Computed values

According to r2SCAN+rVV10, CaMgS2 in R-3m has a crystal density of 2.66 g/cc, a ΔE vs. competing phases of 27 meV per atom and an E_coh per atom of 4.61 eV/atom.

At the r2SCAN meta-GGA level, hexagonal Y6FeSb2 in P-62m shows a rigidity modulus of 32 GPa and a modulus of elasticity of 81 GPa.

At the a photovoltaic cell's simulation (drift-diffusion, with HSE06's gap and AMSET on r2SCAN's bands) level, rhombohedral Ba2PCl in R-3m shows a η_cell under solar irradiation of 12.9 %, a FF (solar illumination) of 79 %, a Jsc/Pin under sunlight of 142 mA/W and a PV cell open circuit voltage under solar irradiation of 1.16 V.

According to r2SCAN meta-GGA, monoclinic ScZr3N4 in C2/m has a K0 of 251 GPa.

According to DFT (PBEsol), trigonal GdZnGaGe2 in P3m1 has a maximum on-site magnetic moment of 6.91 μB, a μ0M of 0.80 T, an abs(P(EF)) of 41 % and a lowest energy among non-FM spin configurations, referenced to FM of 6 meV per magnetic atom.

At the PBE0 level, orthorhombic Fe4O5 in Cmcm shows a crystal density of 5.67 g/cc and a ΔE vs. competing phases of 88 meV per atom.

At the r2SCAN meta-GGA level, orthorhombic BaSi6N8 in Imm2 shows a K0 of 171 GPa.

At the r2SCAN meta-GGA level, Ba3ZnO4 in R-3c (element: O) shows an average O 1s screening shift of 1.21 eV.

According to QSGW, full-Heusler Sr2AuBi has a minimum vertical gap Eg,dir in qsGW of 0.93 eV.

According to r2SCAN meta-GGA, the (100) surface of monoclinic Ca5Ni3 in C2/m (spin-restricted) has a surface energy γ of 0.4 J m-2.

At the HSE06 hybrid DFT level, monoclinic LiHP2O6 in C2/c shows a calculated minimum direct band gap of 7.81 eV.

According to PBEsol+DMFT at 600 K with a fixed double counting, paramagnetic, hexagonal Mn2AlN in P6_3/mmc (double counting: fixed, bands: pbesol, kelvin: 600) has a DMFT spectral gap in the paramagnetic state of 0.0 eV, a local magnetic moment at long times in dynamical mean-field theory of 2.41 μB and a largest single-axis instantaneous local moment from dynamical mean-field theory of 2.94 μB.

According to derived from DFT (r2SCAN), Na2MgCl4 in Pbam has an energy gap Eg of the r²SCAN calculation used as input to G₀W₀ of 5.80 eV.

According to r2SCAN+rVV10, TlBiTe2 in R-3m (remark: without spin-orbit coupling) has a calculated VBM–CBM gap of 0.6 eV.

According to r2SCAN+U, Mg11Mn2O13 in Immm has a mean atomic volume of 10 Å³ per atom.

Measurements on ZrSeS (P-3m1) find a band gap of 1.46 eV (single crystal, n-type, approximate). At the HSE06 hybrid DFT level, trigonal ZrSeS in P3m1 shows a calculated minimum direct band gap of 2.05 eV and a calculated E_gap with SO coupling of 1.19 eV.

According to r2SCAN meta-GGA, rhombohedral AlSiS in R-3m has a net magnetization of 0.0 μB per atom.

According to r2SCAN meta-GGA, orthorhombic LiNi2Rh in Cmmm has a rigidity modulus of 78 GPa and a modulus of elasticity of 202 GPa.

According to r2SCAN+DMFT at 300 K with a fixed double counting, paramagnetic, hexagonal Y2FeIr3 in P6_3/mmc (double counting: fixed, kelvin: 300) has a DMFT spectral gap in the paramagnetic state of 0.0 eV, a largest PM-state long-lived site magnetic moment along one axis calculated with DMFT of 1.24 μB and a largest single-axis instantaneous local moment from dynamical mean-field theory of 2.23 μB.

At the r2SCAN meta-GGA level, the (105) surface of tetragonal niobium arsenide in I4_1md shows a surface energy γ of 2.0 J m-2.

According to r2SCAN meta-GGA, chalcopyrite ZnGeSb2 in I-42d has a crystal density of 5.57 g/cc, a ΔE vs. competing phases of 17 meV per atom and an E_coh per atom of 2.67 eV/atom.

According to r2SCAN+U, CuV2O6 in P-1 has an E_f of -2.0 eV/atom.

At the r2SCAN meta-GGA level, monoclinic aluminium niobate shows a mean atomic volume of 12 Å³ per atom.

Measurements on Li2O2 (P63/mmc) find an optical gap of 3.0 eV (powder, 295 K, UV/Vis diffuse reflectance). At the HSE06 hybrid DFT level, Föppl-structure lithium peroxide shows a calculated VBM–CBM gap of 4.7 eV.

At the r2SCAN+rVV10 level, monoclinic BaAs2 in Pc shows a K0 of 38 GPa.

At the r2SCAN+rVV10 level, the (101) surface of triclinic (C4H4N2)(C2I2) in P-1 shows a surface energy γ of 0.1 J m-2.

At the r2SCAN+rVV10 level, orthorhombic KGe3As3 in Pnma shows a crystal density of 4.51 g/cc, a ΔE vs. competing phases of 13 meV per atom and an E_coh per atom of 3.43 eV/atom.

At the HSE06 hybrid DFT level, tetragonal Gd2Ni2O5 in P4/mmm shows a mean atomic volume of 12 Å³ per atom.

According to r2SCAN meta-GGA, Li4Pt3Si in R32 has a calculated VBM–CBM gap of 0.0 eV.

At the r2SCAN+rVV10 level, the (110) surface of orthorhombic LiPbCl3 in Cmcm shows a surface energy γ of 0.4 J m-2.

At the HSE06 hybrid DFT level, orthorhombic RbCaI3 in Pnma shows a calculated minimum direct band gap of 4.64 eV.

At the r2SCAN meta-GGA level, hexagonal Ti2In in P6_3/mmc (spin-restricted) shows a mean atomic volume of 18 Å³ per atom.